How well do first-principles methods describe C18H15NO2 (P21)?

Volume: experiment: 9.53 Å³/atom (193 K, diffraction) | calculated: MACE-MPA-0+D3(BJ) (machine-learned potential) 9.74 Å³/atom; HSE06+D3 9.335 Å³/atom